{"compound": "Mg-Sc-Zn-Ni compound Mg4Sc4ZnNi", "space_group": "Cmmm", "method": "DFT (r2SCAN)", "remark": "without LO-TO splitting", "highest zone-center phonon frequency [cm⁻¹]": 269}
{"compound": "Ta2W4Mo", "space_group": "R-3m", "system": "+1.6% uniaxial strain along [0001], other dimensions held", "method": "EAM (force field)", "remark": "without LO-TO splitting", "highest zone-center phonon frequency [cm⁻¹]": 213}
{"compound": "barium strontium niobium oxide Ba3SrNb2O9", "space_group": "P-3m1", "system": "-4.5% biaxial (10-10) strain at constant perpendicular cell length", "method": "SevenNet-0 (machine-learned potential)", "remark": "without LO-TO splitting", "highest zone-center phonon frequency [cm⁻¹]": 859}
{"compound": "CuSi2P3", "space_group": "Imm2", "system": "P = 6 GPa", "method": "DFT (r2SCAN)", "remark": "without LO-TO splitting", "highest zone-center phonon frequency [cm⁻¹]": 561}
{"compound": "Ti-Mo compound TiMo4", "space_group": "R-3m", "method": "DFT (PBEsol)", "remark": "without LO-TO splitting", "highest zone-center phonon frequency [cm⁻¹]": 284}
{"compound": "titanium germanide TiGe", "space_group": "P213", "method": "DFT (r2SCAN)", "remark": "without LO-TO splitting", "highest zone-center phonon frequency [cm⁻¹]": 297}
{"compound": "CsMg4PAs2", "space_group": "P4/mmm", "system": "-1% biaxial strain in the (100) plane", "method": "vdW-DF3-opt1", "remark": "without LO-TO splitting", "highest zone-center phonon frequency [cm⁻¹]": 321}
{"compound": "Sc-Co-Ga compound Sc2Co3Ga", "space_group": "R-3m", "method": "DFT (PBEsol)", "remark": "without LO-TO splitting", "highest zone-center phonon frequency [cm⁻¹]": 352}
{"compound": "Co-Ni compound CoNi5", "space_group": "P4/mmm", "method": "DFT (PBEsol)", "remark": "without LO-TO splitting", "highest zone-center phonon frequency [cm⁻¹]": 300}
{"compound": "Pd5In", "space_group": "P-6m2", "method": "PET-MAD-S 1.6 (machine-learned potential)", "remark": "without LO-TO splitting", "highest zone-center phonon frequency [cm⁻¹]": 222}
{"compound": "CaRuCdH6", "space_group": "Cm", "system": "on the lattice of BaRuCdH6", "method": "DFT (PBEsol)", "remark": "without LO-TO splitting", "highest zone-center phonon frequency [cm⁻¹]": 1839}
{"compound": "Sr-Pt-Ni compound SrPtNi", "space_group": "Imma", "method": "hybrid DFT (HSE06)", "remark": "without LO-TO splitting", "highest zone-center phonon frequency [cm⁻¹]": 192}
{"compound": "Hf-Ti-Rh compound Hf3TiRh2", "space_group": "P4mm", "system": "-1.5% equibiaxial strain in (001)", "method": "DFT (PBEsol)", "remark": "without LO-TO splitting", "highest zone-center phonon frequency [cm⁻¹]": 271}
{"compound": "lead titanium oxide PbTiO3", "space_group": "R3m", "system": "same cell size and shape as PbHfO3", "method": "DFT (r2SCAN)", "remark": "doubtful: two programs disagree under PBEsol; without LO-TO splitting", "highest zone-center phonon frequency [cm⁻¹]": 599, "observed": "unstrained PbTiO3 (tetragonal perovskite, P4mm): highest zone-centre phonon = 626.8 cm⁻¹ (ceramic, 300 K, unpolarised Raman)"}
{"compound": "Ge3Si4C7", "space_group": "R3m", "method": "hybrid DFT (HSE06)", "remark": "without LO-TO splitting", "highest zone-center phonon frequency [cm⁻¹]": 938}
{"compound": "lithium indium aluminum selenide Li2InAlSe4", "space_group": "I-4", "method": "WC", "remark": "without LO-TO splitting", "highest zone-center phonon frequency [cm⁻¹]": 375}